First-principles data

Q: What does DFT (LDA) give for tetragonal Mg2HgZnSe4 (I-42m, No. 121)?
A: The mean electron mass is 0.11 electron masses.

Q: What does DFT (r2SCAN) give for cubic Ti2PdAg (Fm-3m, No. 225) (fixed Sc2PdAg cell)?
A: The net moment is 0.7 μB per atom.

Q: What does DFT-PBEsol give for NbVW2 (P4/mmm) (remark: without LO-TO splitting)?
A: The top optical phonon is 321 cm⁻¹.

Task: estimate the DFT (r2SCAN) result for orthorhombic Na2PdClBr3 (Amm2, No. 38).
Answer: density 3.748 g/cm³, mean distance to the nearest neighbour 2.555 Å, lattice constant a 3.846 Å, lattice constant b 9.310 Å, lattice constant c 10.58 Å and mean distance from the Na site to its 8 nearest neighbours 3.153 Å

Task: estimate the HSE06+BSE result for scheelite-type LuVO4 (I4_1/a, No. 88) (under 5 GPa pressure) (remark: doubtful).
Answer: binding energy of the lowest direct exciton 0.763 eV, energy of the lowest bright exciton 3.919 eV and refractive index at 589 nm with excitons 2.344

Task: estimate the hybrid DFT (HSE06) result for Sr4SbBiO (I4mm).
Answer: bulk modulus 39 GPa

Q: What does MACE-MPA-0 (machine-learned potential) give for cubic AgCu4Sn (F-43m, No. 216) (remark: without LO-TO splitting)?
A: The top optical phonon is 278 cm⁻¹.

Task: estimate the hybrid DFT (HSE06) result for orthorhombic Ga2Al2BN5 (Imm2, No. 44).
Answer: calculated smallest direct gap 4.447 eV

Q: What does DFT-PBEsol give for Ta2InC (R3m)?
A: The density of states within about 0.2 eV of the Fermi level is 0.389 states/eV per atom and the mean Fermi velocity is 5.011 10⁵ m/s.

Task: estimate the hybrid DFT (HSE06) result for trigonal Co2ZnGe2 (P-3m1, No. 164).
Answer: bulk modulus 162 GPa

Q: What does GW (G0W0 from r2SCAN) give for monoclinic Sr2SiGeO6 (P2_1, No. 4)?
A: The calculated smallest direct gap is 6.902 eV.

Task: estimate the AM05 result for MoNiAl2 (Fm-3m) (+2% biaxial strain in the (001) plane).
Answer: lowest optical phonon at the zone centre (negative if imaginary) 172.2 cm⁻¹

Task: estimate the hybrid DFT (HSE06) result for trigonal HgCdSTe (P3m1, No. 156).
Answer: calculated smallest direct gap 0.350 eV

Q: What does EV93 give for tetragonal Al4NAs2Sb (I-42m, No. 121) (under 0.5 GPa pressure)?
A: The calculated smallest direct gap is 1.302 eV.

Task: estimate the MACE-MPA-0 (machine-learned potential) result for tetragonal Ru3Pt2Ni (P4/mmm, No. 123) ((100) in-plane biaxial strain of +1.5%).
Answer: lowest optical phonon at the zone centre (negative if imaginary) 78.88 cm⁻¹

Q: What does DFT (r2SCAN) give for hexagonal NbAgRu (P6_3/mmc, No. 194) (fixed NbCuAg cell)?
A: The lowest optical phonon at the zone centre (negative if imaginary) is -72.52 cm⁻¹.

Q: What does DFT-PBEsol give for orthorhombic Sc4InAlN6 (Amm2, No. 38) (remark: without LO-TO splitting)?
A: The top optical phonon is 626 cm⁻¹.

Q: What does MS1 give for LaNiCuGa (R3m) (remark: doubtful: it includes the strain energy of another functional's geometry)?
A: The energy of formation is -0.4 eV per atom.

Q: What does optB86b-vdW give for Tl4IrO4 (C2/m)?
A: The net moment is 0.3 μB per atom.

Q: What does DFT-PBEsol give for trigonal Ni2CuAl2 (P3m1, No. 156)?
A: The bulk modulus is 147 GPa.

Q: What does BLYP give for monoclinic Co2Fe (C2/c, No. 15)?
A: The density of states within about 0.2 eV of the Fermi level is 1.124 states/eV per atom, the spin polarisation near the Fermi level is -47.19 % and the largest spin moment on one atom is 2.464 μB.

Q: What does optB88-vdW give for rhombohedral Sb2Te3 (R-3m) (+0.8% uniaxial strain along [1-100])?
A: The volume is 34 Å³ per atom.
In the lab, unstrained Sb2Te3 (R-3m) shows a volume of 31.97 Å³/atom (302 K, diffraction).

Q: What does PET-OMAD-S (machine-learned potential) give for rhombohedral SnHgS2 (R3m, No. 160)?
A: The bulk modulus is 41 GPa.

Q: What does r2SCAN+D3(BJ) give for tetragonal LiCa2NS (P4/mmm, No. 123)?
A: The onset of strong absorption (10 per μm) is 3.068 eV, the reflectance at 589 nm is 18.77 %, the refractive index at 589 nm is 2.526, the extinction coefficient at 589 nm is 0.077, the refractive index at 193 nm is 1.997 and the extinction coefficient at 193 nm is 1.307.